Calculated properties

At the PBEsol level, CsMn₂P₂ (space group I4/mmm) (remark: doubtful: the run may have ended in a false, metastable or unconverged electronic or spin state) shows an average DOS within approximately ±0.2 eV of the Fermi level of 0.683 states/eV per atom, a spin polarisation near the Fermi level of -67.04 % and a max. atomic spin moment m_s of 1.689 μB. As measured, it has an ordered moment of 2.94 μB (for Mn, at 3.5 K, by neutron diffraction, on a powder).
According to PBEsol, Li₄Rh₂HgPb (space group R3m) has an average DOS within approximately ±0.2 eV of the Fermi level of 0.354 states/eV per atom.
According to PBEsol, Li₂AuBi (space group F-43m) has an average DOS within approximately ±0.2 eV of the Fermi level of 0.123 states/eV per atom.
At the optB88-vdW level, BaCaNb₂O₆ (space group P4/mmm) (+1.5% strain applied along the [100] axis) shows an average DOS within approximately ±0.2 eV of the Fermi level of 0.250 states/eV per atom.
At the TPSS level, rock-salt EuS (space group Fm-3m) (+0.8% uniaxial strain along [111]) (remark: doubtful) shows an average DOS within approximately ±0.2 eV of the Fermi level of 0.822 states/eV per atom and a spin polarisation near the Fermi level of 83.56 %.
At the PBEsol level, L12 triiron aluminide (space group Pm-3m) shows an average DOS within approximately ±0.2 eV of the Fermi level of 0.588 states/eV per atom, a Fermi velocity averaged over the Fermi surface of 2.708 10⁵ m/s, a spin polarisation near the Fermi level of -16.15 % and a max. atomic spin moment m_s of 2.261 μB. In the lab, Fe3Al (DO3, Fm-3m) shows an ordered moment of 2.18 μB (for Fe, 300 K, Fe_II site, spin moment, corrected to perfect atomic order).
According to r2SCAN, CoPdGe (space group P3m1) has an average DOS within approximately ±0.2 eV of the Fermi level of 0.636 states/eV per atom, a Fermi velocity averaged over the Fermi surface of 3.777 10⁵ m/s, a spin polarisation near the Fermi level of -32.29 % and a max. atomic spin moment m_s of 1.518 μB.
According to PBEsol, MnTe (manganese monotelluride) (space group P6₃/mmc) (pressurized to 3 GPa) (remark: doubtful) has an average DOS within approximately ±0.2 eV of the Fermi level of 0.508 states/eV per atom.
At the r2SCAN level, Sr₂N (distrontium nitride) (space group R-3m) (keeping the Ca₂N lattice) shows an average DOS within approximately ±0.2 eV of the Fermi level of 0.317 states/eV per atom and a Fermi velocity averaged over the Fermi surface of 4.620 10⁵ m/s.
According to PBEsol+SOC, NiAs-type nickel monoantimonide (+2% (0001) biaxial strain, out-of-plane dimension fixed) has an average DOS within approximately ±0.2 eV of the Fermi level of 0.574 states/eV per atom and a Fermi velocity averaged over the Fermi surface of 5.507 10⁵ m/s.
According to PBEsol, V₂Si₃C₅ (space group P3m1) has an average DOS within approximately ±0.2 eV of the Fermi level of 0.434 states/eV per atom.
At the PBE level, NaTi2CAs (space group P4mm) (on the lattice of NaTi2CP) (remark: doubtful) shows an average DOS within approximately ±0.2 eV of the Fermi level of 0.416 states/eV per atom.
At the revPBE level, Hf₄NbN₅ (space group I4/mmm) (-1.2% (100) biaxial strain) (remark: doubtful) shows an average DOS within approximately ±0.2 eV of the Fermi level of 0.329 states/eV per atom.
According to PBE, PbCdTe2 (space group R-3m) (+1.2% uniaxial strain along [0001]) has an average DOS within approximately ±0.2 eV of the Fermi level of 0.086 states/eV per atom.
According to rSCAN, WTa₂N₃ (space group P-6m2) (keeping the WMo₂N₃ lattice) has an average DOS within approximately ±0.2 eV of the Fermi level of 0.327 states/eV per atom.
At the PBEsol level, FeNiZnPb (space group P4mm) (on the lattice of FeNiHgPb) shows an average DOS within approximately ±0.2 eV of the Fermi level of 0.964 states/eV per atom, a Fermi velocity averaged over the Fermi surface of 2.259 10⁵ m/s, a spin polarisation near the Fermi level of -60.38 % and a max. atomic spin moment m_s of 2.760 μB.